First-principles data

BaCdS₂ (space group No. 62); r²SCAN+rVV10; E_form: -1.6 eV per atom
Sr₂(O₂)F₂ (space group No. 12); r²SCAN; mean atomic volume: 16 Å^3/atom
YFeH₄ (space group No. 63); r²SCAN+rVV10; G-modulus: 64 GPa; modulus of elasticity in tension: 162 GPa
K2PbO2 (space group P-1); r²SCAN; magnetic moment: 0.0 μB per atom
Sc4O5 (space group I4/m), (130) surface; r²SCAN (remark: on (130), next to Sc); dissociative adsorption barrier of gas-phase CH₄ (r2SCAN): 0.776 eV; r2SCAN activation energy for dissociation of adsorbed CH₄: 0.98 eV; r2SCAN saddle-point energy for CH₄ dissociation: 0.78 eV; EFS(CH₄ dissociation, adjacent fragments, r²SCAN): -1.11 eV
CaGa₄O₇ (space group No. 15); TASK; theoretical Eg,dir^TASK − Eg,fund^TASK: 0.00 eV
CaAcZn₂(331) surface (space group No. 225); r²SCAN; work function Φ: 3.0 eV
rock-salt PbTe (space group Fm-3m); HSE06+D3; mean atomic volume: 33 Å^3/atom; vs measured: volume 33.61 Å³/atom (298 K, diffraction)
NaSn₂Te₃ (space group No. 12); r²SCAN+rVV10; mean atomic volume: 30 Å^3/atom
SrAu2In2 (space group P4/nmm), neutral Au vacancy; r²SCAN; ΔM_tot per vacancy: 0.00 μ_B
In₅Bi₂Te(100) surface (space group No. 8); RPBE; surface energy γ: 0.1 J/m^2
TiSn₇O₁₆ (space group No. 71); r²SCAN; magnetic moment: 0.0 μB per atom